Calculations on NbZrV2Si4 (Pmm2) (at 12 GPa) with MACE-MPA-0 (machine-learned potential) yield a volume of 14.1 Å³/atom.
Calculations on Er₄Co₃Ga₈Sn₈ intermetallic (P4/mmm) with PBE yield a volume of 20.5 Å³/atom.
With PBE, we obtain for tantalum niobium oxide (TaNbO₅) (P2₁/m) (+3% biaxial strain in the (001) plane, other dimensions held) a mean distance to the nearest neighbour of 1.968 Å, a shortest distance from Nb to its first shell of neighbours of 1.891 Å and a longest distance from Nb to its first shell of neighbours of 2.311 Å.
Calculations on AgCu intermetallic (P4/mmm) (-3% uniaxial strain along [001]) with PBEsol yield a volume of 14.0 Å³/atom.
Calculations on Ta (Im-3m) with PBE yield a bulk modulus of 196 GPa. In the lab, it shows a bulk modulus of 190 GPa (adiabatic).
Calculations on MgAgAs-type ScAuSn with PBE yield a lowest optical phonon at the zone centre (negative if imaginary) of 144.7 cm⁻¹.
With PET-OMat-S (machine-learned potential), we obtain for Au₅CuSn₆ intermetallic (P3̄m1) a volume of 23.1 Å³/atom.
With PBE, we obtain for BST 50/50 (BaSrTi₂O₆) (Amm2) (-1.5% biaxial strain in the (001) plane) (remark: doubtful) a mean electron effective mass of 0.69 m_e.
With PET-OMat-S (machine-learned potential), we obtain for tantalum nickel silicide (TaNiSi₂) (Pmn2₁) a volume of 13.4 Å³/atom.
Calculations on a two-dimensional structure of GeSSe with PBEsol yield a density of states within about 0.2 eV of the Fermi level of 0.162 states/eV per atom.
Calculations on monoclinic NaOH (P21/m) (-2% uniaxial strain along [100]) with PBE yield a lattice constant a of 3.367 Å, a lattice constant b of 3.437 Å, a lattice constant c of 6.008 Å, a density of 1.989 g/cm³, a mean distance to the nearest neighbour of 1.428 Å and a shortest distance from Na to its first shell of neighbours of 2.339 Å. Experiment gives unstrained NaOH (Cmcm) a density of 2.03 g/cm³.
With PBEsol, we obtain for AgBiSeTe (R3m) (+1.2% biaxial strain in the (11-20) plane) a calculated smallest direct gap of 0.846 eV.
With LDA, we obtain for α-beryllium monoxide (+1% biaxial strain in the (0001) plane, other dimensions held) an energy relative to the unstrained cell of 2.429 meV/atom and a mean in-plane stress, positive in tension of 5.734 GPa.
Calculations on MnCo3Ni (R3m) with PET-OMat-S (machine-learned potential) (remark: without LO-TO splitting) yield a highest zone-center phonon frequency of 269 cm-1.
With PBEsol, we obtain for indium gallium aluminum arsenide (In₂GaAlAs₄) (P3m1) a formation energy of -0.25 eV/atom.
With revPBE, we obtain for scandium orthoaluminate (ScAlO₃) (R32) (at 8 GPa) a volume of 10.1 Å³/atom. In the lab, ScAlO3 (Pnma) at ambient pressure shows a volume of 9.30 Å³/atom (diffraction).
Calculations on Pb2SiGeN4 (P3m1) (+1% biaxial strain in the (0001) plane) with PET-OMat-S+D3(BJ) (machine-learned potential) yield an energy relative to the unstrained cell of 2.869 meV/atom and a mean in-plane stress, positive in tension of 2.863 GPa.
With PBE, we obtain for AuSbSn2O6 (Pmm2) (remark: doubtful) a hole mass (harmonic mean over directions) of 1.346 m_e.
Calculations on scandium aluminum nitride (ScAlN₂) (P3m1) with PBE0 yield a calculated band gap of 4.98 eV.
Calculations on magnesium zinc selenide (MgZn₂Se₃) (Imm2) (+4.5% uniaxial strain along [001]) with r²SCAN yield a hole mass (harmonic mean over directions) of 0.365 m_e, an energy relative to the unstrained cell of 6.738 meV/atom and a uniaxial stress, positive in tension of 2.161 GPa.
With r²SCAN, we obtain for manganese platinum nitride (Mn₃PtN) (P4̄m2) a density of states within about 0.4 eV of the Fermi level of 0.424 states/eV per atom and a largest spin moment on one atom of 3.710 μB.
With WC, we obtain for Ti5NiBSi2 (Amm2) (+1% biaxial strain in the (001) plane) a volume of 13.7 Å³/atom.
Calculations on 2H-tungsten(IV) sulfide (P6₃/mmc) (-2.25% uniaxial strain along [11-20]) with GFN1-xTB (tight binding) (remark: doubtful: it relaxed to a cell whose proportions differ from the given one's by over 8%; without LO-TO splitting) yield a highest zone-center phonon frequency of 455 cm-1. When unstrained WS2 (P63/mmc) is measured, the highest zone-centre phonon is 438.3 cm⁻¹ (powder, 300 K, infrared reflectance).
Calculations on lead(II) hydride (PbH₂) (Fm3̄m) with r²SCAN (remark: doubtful) yield a density of states within about 0.2 eV of the Fermi level of 0.116 states/eV per atom.
With PBE, we obtain for zinc-blende GaSb (F-43m) (+3% uniaxial strain along [110], other dimensions held) a lowest optical phonon at the zone centre (negative if imaginary) of 198.7 cm⁻¹.
With SCAN, we obtain for metallic silver (Ag) a volume of 16.9 Å³/atom. When it is measured, the volume is 16.87 Å³/atom (diffraction).
With PBEsol, we obtain for yttrium scandium indium nitride (YSc₂InN₄) (P4mm) an elastic Debye temperature of 645.2 K.
Calculations on BiSbSe₂Te (R3m) with PBE+D3(BJ) yield a hole mass (harmonic mean over directions) of 0.172 m_e, a shear modulus (Hill average) of 25.27 GPa, a Young's modulus (Hill average) of 62.76 GPa, an elastic constant C11 of 87.49 GPa and an elastic constant C12 of 22.36 GPa.
With PBE+D3(BJ), we obtain for a sheet of Bi2Te2Se (+1% biaxial strain in its plane) (remark: doubtful) an electron affinity of 5.03 eV.
With PBE, we obtain for strontium lead hafnium oxide (SrPbHf₂O₆) (Pmm2) (+1.5% biaxial strain in the (001) plane) a volume of 14.7 Å³/atom.
Calculations on IrNiCu₂Al₄ intermetallic (Pmmm) with PET-OMat-S (machine-learned potential) yield a volume of 13.1 Å³/atom.
With PBEsol, we obtain for rhombohedral double perovskite Ba₂BiTaO₆ a calculated band gap of 2.45 eV. When Ba2BiTaO6 (R-3) is measured, the band gap is 3.2 eV (film, 40 nm, optical absorption).